First-principles data

Q: What does r2SCAN give for calcium chloride (CaCl2) in Fm-3m?
A: The lattice constant a is 6.704 Å.

Task: estimate the PBE result for titanium zirconium oxide (TiZrO4) in P-421m.
Answer: lattice constant a 4.775 Å, lattice constant c 6.247 Å, density 4.736 g/cm³, mean distance to the nearest neighbour 1.987 Å and shortest distance between two atoms 1.948 Å
As measured, TiZrO4 (orthorhombic, Pbcn) has a density of 5.06 g/cm³.

Task: estimate the PBE+D3(BJ) result for Pb at the In position (Pb(In)) (site 1 of 2) in In2Ga2Se3Te in P3m1 (on 1 of 8 sublattice sites).
Answer: lattice constant a 3.999 Å, lattice constant c 16.60 Å, mean distance from the doped site to its 4 nearest neighbours 2.797 Å and change in volume per atom 1.080 %

Task: estimate the r2SCAN result for As substituting for Se in Cu3VSe4 in P-43m (12.5% As).
Answer: lattice constant a 5.587 Å, mean distance from the doped site to its 4 nearest neighbours 2.369 Å and change in volume per atom 0.072 %

Q: What does PBE+D3(BJ) give for N substituting for S in 1T-HfS2 in P-3m1 (under +3% of biaxial strain in the (0001) plane, 16.7% N)?
A: The lattice constant a is 3.706 Å, the lattice constant c is 5.361 Å, the mean distance from the doped site to its 3 nearest neighbours is 2.053 Å and the change in volume per atom is -5.714 %.

Q: What does rev-vdW-DF2 give for Br substituting for Te in TiPtSe2Te2 in P-3m1 (25% Br)?
A: The lattice constant a is 3.743 Å, the lattice constant c is 11.78 Å, the mean distance from the doped site to its 3 nearest neighbours is 2.691 Å and the change in volume per atom is -0.651 %.

Q: What does r2SCAN give for yttrium scandium nitride (YScN2) in P4/mmm?
A: The lattice constant a is 3.343 Å and the lattice constant c is 4.715 Å.

Q: What does r2SCAN give for Al5P2As3 in R3m?
A: The lattice constant a is 3.956 Å and the lattice constant c is 48.45 Å.

Task: estimate the PBE result for zinc-blende GdO (remark: not the ground state).
Answer: lattice constant a 5.389 Å, density 7.354 g/cm³, mean distance to the nearest neighbour 2.333 Å and shortest distance between two atoms 2.333 Å

Q: What does PBEsol give for WSnSi2O8 in I-4m2?
A: The lattice constant a is 6.590 Å, the lattice constant c is 5.961 Å, the density is 6.245 g/cm³, the mean distance to the nearest neighbour is 1.719 Å and the mean distance from W to its 8 nearest neighbours is 2.113 Å.

Task: estimate the PBE result for barium hafnium zirconium oxide (Ba2HfZrO6) in P4/mmm.
Answer: lattice constant a 5.969 Å and lattice constant c 4.220 Å

Task: estimate the PBEsol result for Ga2AlAs3 in Imm2.
Answer: lattice constant a 4.028 Å, lattice constant b 12.07 Å, lattice constant c 5.681 Å, density 4.705 g/cm³, mean distance to the nearest neighbour 2.461 Å and shortest distance between two atoms 2.458 Å

Q: What does PBEsol give for Zn at the Al position (Zn(Al)) (site 2 of 2) in In3Al2PAs4 in Cm (on 1 of 6 sublattice sites)?
A: The lattice constant a is 7.199 Å, the lattice constant b is 4.161 Å, the lattice constant c is 17.10 Å, the mean distance from the doped site to its 4 nearest neighbours is 2.475 Å and the change in volume per atom is -0.397 %.

Q: What does PBE give for a substitutional Cr dopant (Cr(Fe)) in bcc Fe (on 1 of 32 sublattice sites) (remark: doubtful)?
A: The lattice constant a is 2.841 Å, the mean distance from the doped site to its 8 nearest neighbours is 2.457 Å and the change in volume per atom is 0.754 %.

Q: What does PBEsol give for RuPt2NiAl4 intermetallic in Pmmm?
A: The lattice constant a is 3.111 Å, the lattice constant b is 5.804 Å, the lattice constant c is 5.905 Å, the density is 10.25 g/cm³, the mean distance to the nearest neighbour is 2.557 Å and the mean distance from Pt to its 14 nearest neighbours is 2.790 Å.

Q: What does PBEsol give for a (0001)-oriented film of Ni (film thickness ~12 Å)?
A: The lattice constant a is 2.444 Å, the mean distance to the nearest neighbour is 2.435 Å and the height between the outermost atoms is 9.985 Å.

Q: What does PBE give for Sb substituting for P (site 4 of 4) in Al3P2As in P3m1 (1 in 16)?
A: The lattice constant a is 3.959 Å, the lattice constant c is 19.51 Å, the mean distance from the doped site to its 4 nearest neighbours is 2.592 Å and the change in volume per atom is 1.565 %.

Q: What does PBE+D3(BJ) give for Mo3Se4 in R-3m?
A: The lattice constant a is 3.125 Å, the lattice constant c is 43.66 Å, the density is 8.146 g/cm³, the mean distance to the nearest neighbour is 2.534 Å and the mean spacing of the layers is 14.55 Å.
In experiments on Mo3Se4 (R-3), the density is 6.8 g/cm³ (X-ray density from lattice parameters).

Task: estimate the PBEsol result for Ti2WMoAl12 intermetallic in I4/mmm.
Answer: lattice constant a 5.360 Å and lattice constant c 16.81 Å

Task: estimate the r2SCAN result for Nb at the Ta position (Nb(Ta)) in TiTaAl6 intermetallic in Cmmm (on 1 of 4 sublattice sites).
Answer: lattice constant a 5.409 Å, lattice constant b 8.559 Å, lattice constant c 5.408 Å, mean distance from the doped site to its 12 nearest neighbours 2.817 Å and change in volume per atom 0.087 %

Q: What does PBE+D3(BJ) give for In2SeS in P3m1?
A: The lattice constant a is 3.959 Å, the lattice constant c is 32.68 Å, the density is 5.102 g/cm³, the mean distance to the nearest neighbour is 2.598 Å and the mean spacing of the layers is 8.170 Å.

Q: What does PBEsol give for rock-salt ZrC?
A: The lattice constant a is 4.671 Å, the density is 6.726 g/cm³, the mean distance to the nearest neighbour is 2.336 Å and the mean distance from Zr to its 6 nearest neighbours is 2.336 Å.
When it is measured, a = 4.69 Å (face-centred cubic) and the density is 6.56 g/cm³ (cubic, theoretical).

Task: estimate the PBE result for Si at the As position (Si(As)) in Ga2Al2P3As in Cm (on 1 of 4 sublattice sites).
Answer: lattice constant a 13.10 Å, lattice constant b 3.909 Å, lattice constant c 6.820 Å, mean distance from the doped site to its 4 nearest neighbours 2.412 Å and change in volume per atom -0.102 %

Q: What does PBEsol give for cubic Ag3PO4?
A: The lattice constant a is 5.979 Å.
In experiments on it, a = 6.013 Å.

Task: estimate the r2SCAN result for Zr at the Ti position (Zr(Ti)) (site 6 of 7) in Ti7C3N4 in R3m (dopant: Zr, 4.76%).
Answer: lattice constant a 3.035 Å, lattice constant c 52.13 Å, mean distance from the doped site to its 6 nearest neighbours 2.224 Å and change in volume per atom 1.466 %

Task: estimate the PBEsol result for a two-dimensional structure of Sc2Ge2S5.
Answer: lattice constant a 3.725 Å and height between the outermost atoms 12.02 Å

Q: What does r2SCAN give for In2PAs in R3m?
A: The lattice constant a is 4.247 Å, the lattice constant c is 41.63 Å, the density is 5.141 g/cm³, the mean distance to the nearest neighbour is 2.586 Å and the shortest distance between two atoms is 2.559 Å.

Q: What does r2SCAN give for Te substituting for As in InAl3AsPSb2 in Pmm2 (1 in 4)?
A: The lattice constant a is 4.303 Å, the lattice constant b is 8.459 Å, the lattice constant c is 5.982 Å, the mean distance from the doped site to its 4 nearest neighbours is 2.787 Å and the change in volume per atom is 2.115 %.

Q: What does r2SCAN give for Si at the Ga position (Si(Ga)) in gallium aluminum arsenide (GaAl3As4) in Amm2 (on 1 of 8 sublattice sites)?
A: The lattice constant a is 4.011 Å, the lattice constant b is 8.021 Å, the lattice constant c is 11.35 Å, the mean distance from the doped site to its 4 nearest neighbours is 2.400 Å and the change in volume per atom is -0.137 %.

Q: What does PBEsol give for Al substituting for Si (3-fold site) in Si2CGe in Pmn21 (6.25% Al)?
A: The lattice constant a is 3.369 Å, the lattice constant b is 7.161 Å, the lattice constant c is 4.937 Å, the mean distance from the doped site to its 3 nearest neighbours is 2.061 Å and the change in volume per atom is 0.735 %.

Q: What does PBE give for strontium zirconium titanium oxide (Sr2ZrTiO6) in I4/m?
A: The lattice constant a is 5.682 Å, the lattice constant c is 8.157 Å, the density is 5.175 g/cm³, the mean distance to the nearest neighbour is 2.122 Å and the shortest distance between two atoms is 1.981 Å.

Task: estimate the PBEsol result for barium platinum antimonide (BaPtSb) in P-6m2.
Answer: lattice constant a 4.537 Å and lattice constant c 4.883 Å
In the lab, it shows a = 4.535, c = 4.884 Å.